DFT-LDA predicts that a neutral vacant Ga site (site 1 of 6) in Ga₆P₃As₂Sb in Pm (24-atom cell) (remark: doubtful: the moment doesn't fit the electron count, so bands are partly filled on this k-mesh) has a total spin moment per cell of 0.694 Bohr magnetons and a largest single-site spin moment (m_max) of 0.198 Bohr magnetons.

r2SCAN meta-GGA gives Pd incorporated on the Al sublattice (next to 8 Al and 4 Ti) in HfGa2-type TiAl₂ (1 in 16) a substitutional energy of -0.8 eV.

r2SCAN+rVV10 gives neutral N in an interstitial position in Co₂Pt₅Ni₅ in C2/m (36-atom cell, from the pure elements) (remark: doubtful: it includes the strain energy of another functional's geometry) a defect formation energy of 1.3 eV.

rev-vdW-DF2 predicts that Ga incorporated on the Sn sublattice in ZrIrSn in P-62c (1 in 12) has an electronic density of states near the Fermi level (within about 0.4 eV) of 0.390 states/eV per atom.

DFT-LDA gives a neutral vacant Pt site (site 1 of 2) in CaPtP in Pmc2₁ (24-atom cell, from the pure elements) (remark: doubtful: it includes the strain energy of another functional's geometry) a defect formation energy of 2.5 eV.

HSEsol predicts that the (100) facet of ScPd₂Cu in I4/mmm (10.1 Å film) has a computed band gap E_g of 0.0 eV.

HSE06 hybrid DFT predicts that Fe₂PdB₂ in P4/mbm has a volume per atom of 10 Å³ per atom.

HISS predicts that the (100) facet of CaZn₃Ga in I4mm (4.2 Å film) has an electron work function of 3.5 eV.

HSE06 hybrid DFT predicts that a neutral vacant H site (site 2 of 2) in HfTeH₂ in R3m (64-atom cell, from the pure elements) (remark: doubtful: it includes the strain energy of another functional's geometry) has a defect formation energy of 0.4 eV.

DFT (PBEsol) gives InGa2Al2P3Sb2 in C2 a CBM effective mass of 0.11 m_0.

PET-OMat-S (machine-learned potential) predicts that Ni₆In₂SnSb in P-6m2 has a c44 of 44.51 GPa, a Poisson's ratio (Voigt–Reuss–Hill average) of 0.332, a longitudinal wave speed c_L in a polycrystal of 4.618 km/s, an aggregate shear-wave velocity V_S of 2.317 km/s and a θ_D from elastic constants of 308.1 K.

PET-MAD-S 1.6 (machine-learned potential) gives neutral antisite Sn on the Hf sublattice in SnHf₂MoS₈ in C2/m (24-atom cell, from the pure elements) a defect formation energy of 3.9 eV.

r2SCAN meta-GGA gives In₂Al₃N₅ in R3m an a of 3.256 Å and a lattice parameter c of 40.51 Å.

DFT-LDA gives Mo incorporated on the In sublattice in InSiTe₃ in P-31m (1 in 6) a total spin moment per cell of 2.913 Bohr magnetons and a largest single-site spin moment (m_max) of 1.921 Bohr magnetons.

HSE06+D3 predicts that a 2D sheet of ZrPtSSe₃ in Cm (2 layers) (remark: doubtful) has a VBM depth below vacuum of 5.6 eV.

HSE06 hybrid DFT predicts that the (100) facet of La₅Ga₂ in Ibam (7.9 Å film) has an electron work function of 3.5 eV.

AM05 predicts that Pb incorporated on the Al sublattice in double perovskite strontium aluminum niobate (1 in 4) has a computed maximum bandgap in the neighbourhood of the Fermi energy of 1.711 eV and a computed E_gap (HOMO-LUMO) of 0.000 eV.

r2SCAN meta-GGA gives CuIn6Bi in P4/mmm an electronic density of states near the Fermi level (within about 0.4 eV) of 0.406 states/eV per atom.

PET-OMat-S (machine-learned potential) gives LaAuN in P4/nmm a B_0 of 104 GPa.

N12 gives CaV₂O₅ in P2₁/m a largest single-site spin moment (m_max) of 0.908 Bohr magnetons.

DFT (PBEsol) predicts that the (110) facet of Rb₃TaSe₂Po₂ in Fmm2 (12.7 Å film) has a CBM depth below vacuum of 3.3 eV.

optB88-vdW predicts that a neutral vacant Sb site in AlSbSe₄ in C2/m (36-atom cell) has an electronic density of states near the Fermi level (within about 0.4 eV) of 0.218 states/eV per atom.

TM gives neutral interstitial P in InGa₅P₆ in R3 (24-atom cell, from the pure elements) (remark: doubtful: it includes the strain energy of another functional's geometry) a defect formation energy of 2.6 eV.

HSE06 hybrid DFT gives Ba₈CaSe₃Te₆ in P31m a volume per atom of 40 Å³ per atom.

DFT (PBEsol) gives a neutral vacant O site (site 2 of 3) in BaGaP₂O₈ in C2/m (36-atom cell) an electronic density of states near the Fermi level (within about 0.4 eV) of 0.458 states/eV per atom.

DFT-LDA gives CdZnSiGeAs₄ in I-4 a volume per atom of 22 Å³ per atom.

PET-OMAD-S (machine-learned potential) gives Hg₂Zn₂SeTe₃ in P3m1 a volume per atom of 30 Å³ per atom.

DFT (PBEsol) predicts that the (001) facet of MgB₂C₂ in Pnnm (6.9 Å film) has a CBM depth below vacuum of 3.8 eV.

SevenNet-0 (machine-learned potential) gives Bi₂CuO₄ (bismuth cuprate) in I4/mmm a volume per atom of 14 Å³ per atom. Experiment gives Bi2CuO4 (P4/ncc) a volume of 14.90 Å³/atom (diffraction).

PET-OMat-S (machine-learned potential) gives AlIn₄P₂Sb₃ in Cm a B_0 of 46 GPa.

r2SCAN meta-GGA predicts that Zn substituting for Pt (site 4 of 5) in Pt5Cu3 in P1 (1 in 15) has a substitutional energy of -0.9 eV.

r2SCAN meta-GGA gives Sc₂GaAl₂N₅ in F222 a volume per atom of 12 Å³ per atom.